{"formula": "Ge2ON2", "sg": "Cmc21", "case": "gap: HSE06, wavelength: 589, thickness: 500", "xc": "r²SCAN+rVV10 with independent particles and HSE06's gap, at 589 nm", "real part of the refractive index at 589 nm (provided the direct gap exceeds the photon energy)": 1.94, "double refraction at 589 nm (if that is longer than the direct-gap wavelength)": 0.095}
{"formula": "Cd7In2Te10", "sg": "C2", "xc": "DD-RSH-CAM with spin-orbit coupling", "calculated band gap Eg [eV]": 1.52}
{"formula": "double perovskite Cs2F6InK", "xc": "r2SCAN", "volume per atom [Å3/atom]": 19.9}
{"formula": "CuF6K2Na elpasolite", "xc": "r2SCAN", "calculated min. direct gap [eV]": 2.16}
{"formula": "AgH2Pd2", "sg": "I4/mmm", "xc": "PBEsol with the coupling to phonons", "Sommerfeld constant γ [mJ/(mol K²)]": 3.29}
{"formula": "CuGaS4Zn2", "sg": "I-4", "xc": "DD-r²SCANH with spin-orbit coupling", "bandgap difference (lowest direct − fundamental, DD-r2SCANH) [eV]": 0.00}
{"formula": "indium monotelluride (InTe)", "sg": "P63/mmc", "xc": "r²SCAN+rVV10, for the best-conducting or the mean polarisation", "lowest plasmon energy for the most conductive or the average polarisation [eV]": 14.15}
{"formula": "O2SrTl2", "sg": "R-3m", "xc": "r2SCAN", "volume per atom [Å3/atom]": 21.3}
{"formula": "BaGe5", "sg": "Imma", "xc": "r²SCAN+rVV10", "volume per atom [Å3/atom]": 23.3, "experiment": "volume = 23.24 Å³/atom (293 K, diffraction)"}
{"formula": "RbSc5Te8", "sg": "C2/m", "xc": "r²SCAN+rVV10", "electron effective mass m* [m0]": 0.77}
{"formula": "Ba3SrSn3Si", "sg": "Amm2", "xc": "r2SCAN", "calculated density [g cm⁻³]": 4.98, "energy of cohesion [eV atom⁻¹]": 3.53, "density of states at the Fermi level [per eV per atom]": 0.287}
{"formula": "YIn2", "sg": "P6/mmm", "xc": "r2SCAN", "heat of formation [eV atom⁻¹]": -0.54}
{"formula": "CGaMn3", "sg": "Pm-3m", "xc": "r2SCAN", "heat of formation [eV atom⁻¹]": -0.16}
{"formula": "AlLiTi2Zn2", "sg": "P4/mmm", "xc": "r2SCAN", "maximum atomic magnetic moment μ_max [Bohr magnetons]": 0.77, "saturation magnetization [T]": 0.00, "magnitude of the spin polarization at the Fermi level [%]": 0.0, "lowest energy among non-FM spin configurations, referenced to FM [meV per magnetic atom]": -10}
{"formula": "CTe2Zr2", "sg": "R-3m", "xc": "r²SCAN+rVV10", "heat of formation [eV atom⁻¹]": -0.92}
{"formula": "Cd2Pd", "sg": "P4/mmm", "xc": "r2SCAN", "volume per atom [Å3/atom]": 21.6}
{"formula": "paraelectric Bi2O9PbTa2", "xc": "r2SCAN", "net magnetic moment μ [μ_B/atom]": 0.00}
{"formula": "AuBa2PtSb2", "sg": "P-6m2", "xc": "PBEsol", "electron-phonon-coupling-weighted log-average phonon energy [meV]": 8.2, "defect-free London length λL [nm]": 73, "ξ0 (clean limit) [nm]": 4496, "λ⟨ω²⟩ [meV²]": 38}
{"formula": "ClCs2F3Pb", "sg": "I4mm", "xc": "PBEsol", "heat of formation [eV atom⁻¹]": -2.34}
{"formula": "Au3K2P2Rb", "sg": "R-3m", "xc": "r2SCAN", "calculated density [g cm⁻³]": 6.20, "formation energy with respect to competing phases [meV/atom]": -11, "energy of cohesion [eV atom⁻¹]": 3.03}
{"formula": "KTe3Tl", "sg": "Imm2", "xc": "r2SCAN", "calculated band gap Eg [eV]": 0.82}
{"formula": "LiAs", "sg": "P21/c", "xc": "G0W0 with spin-orbit coupling", "calculated band gap Eg [eV]": 1.19}
{"formula": "F2IN3Ti3", "sg": "Pmmm", "xc": "optB86b-vdW", "net magnetic moment μ [μ_B/atom]": 0.00}
{"formula": "Li2RhSn", "sg": "F-43m", "xc": "PBEsol", "electron-phonon-coupling-weighted log-average phonon energy [meV]": 13.1, "defect-free London length λL [nm]": 35, "ξ0 (clean limit) [nm]": 5883, "λ⟨ω²⟩ [meV²]": 167, "superconducting thermodynamic critical field Bc at T = 0 K [mT]": 1}